Simulation summary

compound, space group, system, experiment, method, remark, result
LuO4Ta, P-4m2, -, LuO4Ta (phase not stated): density = 9.75 g/cm³, PBEsol, -, lattice constant a 3.528 Å; density 10.72 g/cm³; mean distance to the nearest neighbour 2.067 Å; shortest distance from O to its first shell of neighbours 2.011 Å; longest distance from O to its first shell of neighbours 2.537 Å
FeMnNi5Pd, Immm, -, -, PBEsol, -, magnetic moment 1.21 μB/atom
orthorhombic perovskite BaO3Ti, -, "+3% biaxial strain parallel to (001), zero out-of-plane strain", -, MACE-MPA-0 (machine-learned potential), -, "energy relative to the unstrained cell 21.91 meV/atom; mean in-plane stress, positive in tension 7.929 GPa"
Ba2O6PbTi, Fm-3m, "(001) biaxial strain, ε = -2.4%", -, PBE, -, computed band gap 1.86 eV
CoNi2Pd, C2/m, +2% uniaxial deformation along [100], -, PBEsol, -, magnetic moment 0.86 μB/atom
AlGaAs2, Cm, Cm order with 44% unlike pairs, -, PET-OMat-S (machine-learned potential), -, formation energy -0.40 eV/atom
ordered SnS0.5Se0.5, R-3m, -, -, PBE, -, density 5.481 g/cm³; mean distance to the nearest neighbour 2.958 Å; lattice constant a 4.213 Å; lattice constant c 20.60 Å; mean distance from the Sn site to its 6 nearest neighbours 2.978 Å
In2N7Sc5, I-4m2, -, -, PBEsol, -, electron effective mass 0.36 m_e
BGaNSb, P3m1, -, -, PBEsol, -, density 5.987 g/cm³; mean distance to the nearest neighbour 1.856 Å; lattice constant a 3.447 Å; lattice constant c 5.832 Å; mean distance from the Sb site to its 3 nearest neighbours 2.234 Å
ordered TiTa0.5Nb0.5O4, Pm, "(100) biaxial strain, ε = +2.4%", -, PET-OMat-S (machine-learned potential), -, "energy relative to the unstrained cell 10.61 meV/atom; mean in-plane stress, positive in tension 6.056 GPa"
In2Lu3P5, C2/m, -, -, SevenNet-l3i5 (machine-learned potential), -, lowest optical phonon at the zone centre (negative if imaginary) 50.07 cm⁻¹
Ga3As2P, P3m1, on the lattice of In3As2P, -, PET-MAD-S 1.6+D3(BJ) (machine-learned potential), -, elastic constant C44 31.25 GPa; Poisson's ratio (Hill average) 0.041; longitudinal speed of sound in a polycrystal 4.162 km/s; transverse speed of sound in a polycrystal 2.879 km/s; elastic Debye temperature 310.5 K
Nb4CN3, P3m1, -, -, PET-MAD-S 1.6 (machine-learned potential), without LO-TO splitting, highest zone-center phonon 655 cm-1
ordered In0.5Ga0.5S0.125Se0.875, Pm, -2.4% uniaxial deformation along [010], -, CHGNet 0.3.0+D3(BJ) (machine-learned potential), -, volume 25.5 Å³/atom
Hf2Zr2C3N, R-3m, +1.6% biaxial strain in the (10-10) plane, -, PBE, -, volume 12.9 Å³/atom
AuLiTe, Fddd, -, -, r²SCAN, without LO-TO splitting, highest zone-center phonon 299 cm-1
δ-WN, P-6m2, -, -, optB88-vdW, -, density of states within about 0.2 eV of the Fermi level 0.533 states/eV per atom; mean Fermi velocity 6.862 10⁵ m/s
Ge2HfO8Sn, Cmmm, -, -, PBE, -, electron effective mass 0.25 m_e
BeKSb, P63mc, -, -, r2SCAN+rVV10, doubtful: it includes the strain energy of another functional's geometry, formation energy -0.22 eV/atom
GeSb2Se4, R3m, -, -, r2SCAN+rVV10, -, volume 26.0 Å³/atom
K3Nb2O9Ta, P4/mmm, +2.25% shear deformation between [001] and [110], -, PBEsol, -, electron effective mass 0.39 m_e
lonsdaleite (C), P63/mmc, "(0001) biaxial strain, ε = +2%", "unstrained C (diamond, Fd-3m): smallest direct gap = 7.3 eV (Γ25'v to Γ15c)", rSCAN, -, computed smallest direct gap 4.895 eV
K2NiO2, I4/mmm, -3.6% biaxial strain in the (001) plane, "unstrained K2NiO2 (I4/mmm): a = 3.953, c = 12.853 Å", PBEsol, -, lattice constant a 3.777 Å; lattice constant c 12.88 Å; density 3.053 g/cm³; mean distance to the nearest neighbour 2.087 Å; shortest distance from K to its first shell of neighbours 2.688 Å; longest distance from K to its first shell of neighbours 2.763 Å
fcc Fe, -, -, "density = 7.65 g/cm³ (γ, fcc, high-temperature phase), a = 3.656 Å (fcc, high-temperature phase)", PBE, not the ground state, density 8.813 g/cm³; mean distance to the nearest neighbour 2.460 Å; lattice constant a 3.479 Å; mean distance from the Fe site to its 12 nearest neighbours 2.460 Å